First-principles data

BaPd2GaSb (P4/nmm), (100)-oriented surface, 6.9 Å slab by PBEsol -> mean distance to the nearest neighbour 2.725 Å, distance between the film's outermost nuclei 4.921 Å, shortest distance between two atoms 2.482 Å
MoIr4Rh2Ga (P4/mmm) by OFR2 -> volume 14.0 Å³/atom
CoAgAl2 (P-3m1) by GAM (remark: doubtful) -> mean Fermi velocity 4.838 10⁵ m/s
AlBAs2 (P-4m2), (100)-oriented surface, 16.4 Å slab by PET-OMat-S (machine-learned potential) -> surface energy 0.68 J/m2
ordered Sn0.5Ge0.5Te (Cm), (010)-oriented surface, 8.6 Å slab by SevenNet-l3i5 (machine-learned potential) -> surface energy 0.22 J/m2
Ta3Pd (Cmmm), (100)-oriented surface, 5.2 Å slab by mBEEF -> work function 3.89 eV
CaRuIrSi2 (I-4m2) by PET-OMat-S (machine-learned potential) -> elastic constant C44 69.29 GPa, Poisson's ratio (Hill average) 0.255, longitudinal speed of sound in a polycrystal 5.470 km/s, transverse speed of sound in a polycrystal 3.136 km/s, elastic Debye temperature 403.1 K
Ti4Cu2O (Fd-3m) by PBEsol+DMFT -> largest lasting moment of a d shell in the paramagnet 0.432 μB, largest instantaneous moment of a d shell 1.687 μB
Ru3PtAl4 (R-3m) by HSE06 -> density of states within about 0.2 eV of the Fermi level 0.195 states/eV per atom
half-Heusler ZrNiBi, nickel-site platinum (PtNi), 1-in-8 replacement by BEEF-vdW -> density of states within about 0.4 eV of the Fermi level 0.758 states/eV per atom
gamma-TeO2 by DSH -> calculated widest gap near the Fermi level 5.053 eV, calculated gap between filled and empty levels 5.053 eV [measured: TeO2 (amorphous): optical gap 3.44 eV]
monoclinic Sr2SiO4, strontium-site rhodium (RhSr) (17-fold site), 1-in-8 replacement by PBEsol -> net spin moment of the cell 3 μB, largest spin moment on one atom 1.936 μB
orthorhombic perovskite NaCoF3 by HSEsol (remark: not the ground state) -> largest spin moment on one atom 2.742 μB [measured: ordered moment 2.89 μB (for Co, at 4 K, by neutron diffraction, on a powder)]
CuP4 (P21/c), (010)-oriented surface, 4.8 Å slab by PBEsol -> density of states within about 0.2 eV of the Fermi level 0.438 states/eV per atom
ordered KRhSe0.5S1.5 (Cm) by HSE06 -> bulk modulus 69 GPa
CoAl3 (P42/mnm), (100)-oriented surface, 6.2 Å slab by PET-OMat-S (machine-learned potential) -> surface energy 1.81 J/m2
wurtz-stannite Ag2ZnSiS4 by PBEsol -> bulk modulus 71 GPa
NiTi (Pnma), (001)-oriented surface, 10.1 Å slab by SevenNet-l3i5 (machine-learned potential) -> surface energy 1.32 J/m2
ZrTa5Mo6 (C2/m), neutral molybdenum vacancy (VMo) (14-fold site), supercell size: 24 atoms, reference: pure elements by SevenNet-l3i5 (machine-learned potential) -> formation energy 2.61 eV
Ga5N2PAs2 (R3m), arsenic-site tellurium (TeAs) (site 2 of 2), 1-in-8 replacement by mBEEF (remark: doubtful: it includes the strain energy of another functional's geometry) -> substitution energy 1.03 eV
RuNi2Cu2Al5 (P4/mmm) by r²SCAN -> density of states within about 0.2 eV of the Fermi level 0.303 states/eV per atom
Cs2HgBr (Cmcm) by r²SCAN -> calculated band gap 0.00 eV
Co4Ni (Immm), (001)-oriented surface, 12.2 Å slab by PBEsol -> surface energy 2.97 J/m2
MnAu2Al (P4/mmm), neutral Mn-on-Al antisite, 32-atom cell by PBEsol+DMFT (remark: not the ground state) -> largest lasting moment of a d shell in the paramagnet 3.971 μB, largest instantaneous moment of a d shell 4.050 μB
RbH2OF (Pnma) by r²SCAN -> lattice constant a 7.989 Å, lattice constant b 4.172 Å, lattice constant c 8.289 Å
Ag2HPS4 (P1), phosphorus-site germanium (GeP), 1-in-4 replacement by HSE06 -> calculated widest gap near the Fermi level 2.784 eV, calculated gap between filled and empty levels 0.000 eV
ordered La2AsTe0.5S0.5 (Imma), (110)-oriented surface, 15.3 Å slab by PBEsol -> density of states within about 0.2 eV of the Fermi level 0.464 states/eV per atom
Sc2PdCu2 (P4/mbm) by r2SCAN+rVV10 -> volume 16.3 Å³/atom
MgI2 (P3m1), two-dimensional crystal, layer count 1 by PBEsol+D3(BJ) -> electron affinity 2.62 eV
wurtzite ZnS (P63mc), C substituting for Zn, 1 in 24 by HSE06 (remark: doubtful: it includes the strain energy of another functional's geometry) -> substitution energy 6.90 eV
RbTl4AgO2S (P4/mmm) by MS0 -> volume 28.9 Å³/atom
LaAgCu, film with its surfaces parallel to the (110) planes, ~8 Å thick, indexed on the ordered crystal's axes by BEEF-vdW -> calculated band gap 0.00 eV